DFT results

- SnS [P6₃mc, hexagonal]: LDA volume 24.5 Å³ per atom [observed: SnS (Pnma): volume 24.54 Å³/atom (diffraction)]
- Zr₃Pb₃C₄Ge₂ [P3m1, trigonal]: r2SCAN+rVV10 volume 20.2 Å³ per atom